DFT results

* Ba₄B₁₁O₂₀F in No. 36: r²SCAN lattice constant a 18.874 Å, lattice constant b 10.758 Å, lattice constant c 8.665 Å; vs experiment: a = 18.811, b = 10.715, c = 8.603 Å (296 K, diffraction, on the paper's own axes)
* BaMn2As2 in I4/mmm: r²SCAN+D4 lattice constant a 4.145 Å, lattice constant c 13.423 Å; vs experiment: a = 4.168, c = 13.468 Å (tetragonal ThCr2Si2-type, 300 K, neutron powder diffraction)
* goslarite (ZnSO₄·7H₂O): vdW-DF3-opt2 lattice constant a 6.677 Å, lattice constant b 11.820 Å, lattice constant c 11.946 Å
* ZrPd in No. 63: rev-vdW-DF2 lattice constant a 3.357 Å, lattice constant b 10.353 Å, lattice constant c 4.349 Å